DFT-r2SCAN run on RuTa [P4/nmm, no. 129] finished: atomic volume = 16 Å³ per atom [experimental value: RuTa (P4/mmm): volume = 15.37 Å³/atom (diffraction)]
PET-OMat-S (machine-learned potential) run on Co2ZnSi [P4/mmm] finished: formation enthalpy = -0.4 eV per atom
DFT-r2SCAN run on Cu3Sn [I4/mmm] finished: a-axis length = 3.856 angstrom, c = 7.527 angstrom, density ρ = 9.178 g cm⁻³, nearest-neighbor distance averaged over all atoms = 2.694 angstrom, mean nearest-neighbour (NN) distance of tin for a coordination number of 12 = 2.705 angstrom [experimental value: Cu3Sn (orthorhombic Cu3Ti type, Pmmn): density = 8.9 g/cm³]
DFT (LDA) run on Co2NbMg [Fm-3m, no. 225] finished: density of electronic states g(E) within roughly 0.4 eV on either side of the Fermi level = 0.842 states/eV per atom, near-EF spin polarization = 11.80 %, largest local magnetic moment (spin contribution) = 0.302 Bohr magnetons
PET-MAD-S 1.6 (machine-learned potential) run on Sc2SeSF2 [P21/m, no. 11], SL with (m, n) = (2, 2) finished: formation enthalpy = -2.9 eV per atom
DFT-PBEsol run on Cu2CeLaSi2 [P-6m2, no. 187], SL with (m, n) = (2, 2) finished: formation enthalpy = -0.6 eV per atom
HSE06+BSE run on ordered YTa0.5Nb0.5O4 [I-4, no. 82], SL with (m, n) = (1, 1) (remark: doubtful: the result may have an error that comes from the set-up or the analysis) finished: lowest bright exciton energy = 5.203 eV
TASK run on CuNiSrSi [P63mc, no. 186] finished: calculated band gap = 0.0 eV
DFT-r2SCAN run on NbNiPt [Pmmm], 1 + 1 superlattice finished: density of electronic states g(E) within roughly 0.4 eV on either side of the Fermi level = 0.670 states/eV per atom
DFT-HSE06 run on AlSn2Ni2 [P-3m1, no. 164] finished: calculated band gap = 0.0 eV
DFT-r2SCAN run on BiRu2Sb [P21/c, no. 14], SL with (m, n) = (2, 2) finished: density ρ = 11.39 g cm⁻³, nearest-neighbor distance averaged over all atoms = 2.631 angstrom, a-axis length = 7.573 angstrom, unit-cell parameter b = 6.802 angstrom, c = 6.035 angstrom, lattice parameter β (conventional cell) = 90.21 °
DFT-HSE06 run on TiTaSi [P4/nbm, no. 125], SL with (m, n) = (2, 2) finished: atomic volume = 16 Å³ per atom
DFT-PBEsol run on ordered NbMo2.5W2.5 [P2/c, no. 13], SL with (m, n) = (2, 2) finished: θD from the mean sound velocity = 404.9 K
DFT-PBEsol run on In2BiYO6 [P-3m1, no. 164], SL with (m, n) = (1, 1) finished: atomic volume = 15 Å³ per atom
EAM (force field) run on AlNiCoTa [R-3m, no. 166], SL with (m, n) = (2, 2) finished: bulk modulus = 132 GPa
HSEsol run on AgRuW2 [P4/mmm, no. 123] finished: calculated band gap = 0.0 eV